Computed values

Task: estimate the DFT (r2SCAN) result for Th5C3H4 (Immm).
Answer: calculated band gap 0.0 eV

Task: estimate the hybrid DFT (HSE06) result for AgF6K2Rh (R3).
Answer: calculated least direct gap 4.57 eV

Q: What does r2SCAN+rVV10 give for GaH3O3 (Cc) (no spin)?
A: The formation energy is -1.5 eV per atom.
Experiment gives GaH3O3 (cubic, Im-3) a formation enthalpy of -965 kJ/mol.

Task: estimate the DFT (PBE) result for LiRhBe8 (P-6m2).
Answer: density 3.32 g/cm³, energy above competing phases 131 meV/atom, cohesive energy 3.83 eV/atom and states at Fermi level 0.21 per eV per atom

Q: What does DFT (PBE) give for MnCoSb2 (P-3m1)?
A: The largest atomic moment is 3.35 μB, the magnetisation is 0.63 T, the size of the spin polarisation at Fermi level is 46 % and the lead of parallel spins over the best other order is 13 meV per magnetic atom.

Task: estimate the DFT (PBE) result for anhydrous magnesium sulfate (I-4).
Answer: calculated least direct gap 5.51 eV

Task: estimate the r2SCAN+U result for HgCrO4 (Cmcm).
Answer: magnetic moment 0.0 μB per atom

Q: What does DFT (r2SCAN) give for LiLuO2 (Fd-3m)?
A: The volume is 12 Å³ per atom.

Task: estimate the DFT (r2SCAN) result for Al2OsSiTh (I4mm).
Answer: shear modulus 47 GPa and Young's modulus 124 GPa

Task: estimate the DFT (r2SCAN) result for CoGa8Lu2 (P4/mmm).
Answer: formation energy -0.5 eV per atom

Task: estimate the DFT (r2SCAN) result for Bi2MgPt2 (I4/mmm).
Answer: formation energy -0.4 eV per atom

Q: What does DFT (r2SCAN) give for La3CuO6 (P2/m) (no spin)?
A: The calculated band gap is 1.1 eV.

Task: estimate the hybrid DFT (HSE06) result for lithium orthogermanate (Cmcm).
Answer: volume 10 Å³ per atom
When it is measured, the volume is 9.60 Å³/atom (diffraction).

Task: estimate the DFT (r2SCAN) result for Cu3LuS3 (R-3).
Answer: volume 17 Å³ per atom

Q: What does DFT (r2SCAN) give for BaLu2O4 (P2_1/m)?
A: The volume is 17 Å³ per atom.

Q: What does r2SCAN+rVV10 give for Ba4ISbSn (Imma)?
A: The calculated band gap is 0.2 eV.

Q: What does DFT (r2SCAN) give for C2Hf3N2Sr (R-3m)?
A: The formation energy is -1.3 eV per atom.

Task: estimate the DFT (r2SCAN) result for B2Co2Zr (I4/mmm).
Answer: magnetic moment 0.0 μB per atom

Task: estimate the r2SCAN+rVV10 result for SrIBr (P21/c).
Answer: formation energy -2.2 eV per atom

Q: What does DFT (r2SCAN) give for AgH2Na (C2/c)?
A: The density is 3.51 g/cm³, the energy above competing phases is 147 meV/atom and the cohesive energy is 2.15 eV/atom.

Task: estimate the DFT (r2SCAN) result for Cd2CrMn3O8 (R-3).
Answer: volume 12 Å³ per atom

Q: What does DFT (r2SCAN) give for MnO(SO4)·H2O (C2)?
A: The formation energy is -1.4 eV per atom.

Q: What does DFT (PBE) give for C5HoTa4 (I4/m) (remark: 4f moments left out)?
A: The magnetic moment is 0.0 μB per atom.

Q: What does DFT (r2SCAN) give for HfO4Sr2 (P2_1/c)?
A: The magnetic moment is 0.0 μB per atom.